Computed values

ScZrAl2 [P4/mmm] by r²SCAN (remark: the magnetic order is undecided) -> largest atomic magnetic moment 0.30 Bohr magnetons, magnetization 0.12 T, magnitude of the spin polarisation of the Fermi-level density of states 4 %, energetic preference for ferromagnetism over the lowest-lying alternative ordering 3 meV per magnetic atom
PdPtS2 [Pmmm] by rev-vdW-DF2 -> net magnetic moment μ 0.00 μB per atom
Eu2CoRhN2 [Pmmm] by the free ion's multiplets -> effective magnetic moment of the free f ion at room temperature 3.1 Bohr magnetons
Na(HF)2F·H2O [Cc] by DD-r2SCANH -> theoretical band gap 12.33 eV
TlTiF4 [P4/mmm] by r²SCAN -> D_calc 5.40 g/cm³, decomposition energy (negative if stable) 37 meV atom⁻¹, atomization energy per atom 4.80 eV per atom
rock-salt rubidium fluoride [Fm-3m] by the Wannier-Mott model (on r2SCAN's masses and permittivity) -> Wannier–Mott exciton Rydberg energy Ry* 1.390 eV, exciton radius in the hydrogenic Wannier-Mott model 2.6 Å
montroydite (mercury(II) oxide) [Pnma] by rev-vdW-DF2 -> D_calc 10.61 g/cm³; vs experimental value: density 11.08 g/cm³ (single crystal, 300.5 K, red form)
Sc3Ti2Ir3 [P63/mcm] by r²SCAN -> formation energy from the elements -0.86 eV per atom
PbSnO3 (lead metastannate) [Fd-3m] by r²SCAN -> D_calc 8.29 g/cm³, decomposition energy (negative if stable) 179 meV atom⁻¹, atomization energy per atom 4.38 eV per atom, density of states at the Fermi level 0.34 per eV per atom; vs experimental value: PbSnO3 (phase not stated): density 8.1 g/cm³
CrAsO4 (chromium arsenate) [I4_1md] by r2SCAN+rVV10 -> net magnetic moment μ 0.00 μB per atom
UPS [Pmma] by r²SCAN (remark: the magnetic order is undecided) -> largest atomic magnetic moment 2.35 Bohr magnetons, magnetization 0.50 T, magnitude of the spin polarisation of the Fermi-level density of states 75 %, energetic preference for ferromagnetism over the lowest-lying alternative ordering 2 meV per magnetic atom; vs experimental value: UPS (P4/nmm): saturation moment per atom 0.3467 μB (5 K, spontaneous moment from easy-axis magnetisation); UPS (ZrSiS type, P4/nmm): ordered moment 1.6 μB (for U)
SbBrF2 [C2] by r2SCAN+D4 -> theoretical minimum direct band gap 4.25 eV
Hg3Ga6S11 [P1] by r²SCAN -> D_calc 4.85 g/cm³, decomposition energy (negative if stable) 44 meV atom⁻¹, atomization energy per atom 3.18 eV per atom
TlBCl4 [P-1] by r2SCAN+rVV10 -> net magnetic moment μ 0.00 μB per atom
Mg2MnCo3 [P6_3/mmc] by GGA-PBE -> D_calc 5.80 g/cm³, decomposition energy (negative if stable) 28 meV atom⁻¹, atomization energy per atom 3.66 eV per atom, density of states at the Fermi level 0.98 per eV per atom
PdPtAg2 [R-3m] by r²SCAN -> atomic volume 16.0 Å³ per atom
HeCo2F6 [C2] by r2SCAN+U -> largest atomic magnetic moment 3.09 Bohr magnetons, magnetization 0.00 T, energetic preference for ferromagnetism over the lowest-lying alternative ordering -193 meV per magnetic atom
LiEuScTe3 [Cmcm] by r2SCAN+rVV10 (remark: the magnetic order is undecided) -> largest atomic magnetic moment 6.90 Bohr magnetons, magnetization 0.49 T, energetic preference for ferromagnetism over the lowest-lying alternative ordering 1 meV per magnetic atom
CrFeBe4 [P-3m1] by r²SCAN -> net magnetic moment μ 0.00 μB per atom
Ca2LuRh2 [Immm] by GGA-PBE -> D_calc 6.43 g/cm³, decomposition energy (negative if stable) 69 meV atom⁻¹, atomization energy per atom 4.39 eV per atom, density of states at the Fermi level 0.45 per eV per atom
LiMoO2 [R-3m] by r2SCAN+U -> formation energy from the elements -2.06 eV per atom
WOCl2 [C2/m] by r2SCAN+rVV10 -> modulus of rigidity 41 GPa, Young's modulus 99 GPa
Li3CoH6 [P2_1/c] by GGA-PBE -> formation energy from the elements -0.32 eV per atom
Co2Pt2Zn [I4/mmm] by r²SCAN -> D_calc 14.43 g/cm³, decomposition energy (negative if stable) 64 meV atom⁻¹, atomization energy per atom 4.72 eV per atom, density of states at the Fermi level 0.65 per eV per atom
Na4FeI6F [F-43m] by r2SCAN+U -> current spin polarization P (maximized over direction) 0.0 %, largest altermagnetic band splitting 0.00 eV, average altermagnetic spin splitting 0.000 eV
RbNiO2 [I-42d] by r2SCAN+rVV10 -> theoretical band gap 1.06 eV
HfRhIr [Pnma] by r²SCAN -> atomic volume 15.9 Å³ per atom
Ba2VO4 [I4/mmm], bands: r2scan by r²SCAN -> W (frontier d-orbital bandwidth) 2.10 eV, largest transfer integral within the frontier d-band manifold 0.236 eV, variation in orbital energy among the frontier d orbitals 0.31 eV
BaS3 (barium trisulfide) [P-42_1m] by r2SCAN+rVV10 -> net magnetic moment μ 0.00 μB per atom
PbSbO2I [I4mm], spin polarisation off by vdW-DF-cx -> D_calc 7.73 g/cm³
RhSeCl [P63mc] by r2SCAN+rVV10 -> theoretical minimum vertical gap of the isolated monolayer minus its band gap 0.20 eV, monolayer ionization potential 6.34 eV, vacuum level offset ΔE_vac between the two sides of an isolated layer 0.68 eV, theoretical bulk-to-monolayer band-gap widening 0.51 eV, net magnetic moment per unit area of a freestanding monolayer 0 μB per nm²
ScCo2In [Fm-3m] by r²SCAN -> formation energy from the elements -0.22 eV per atom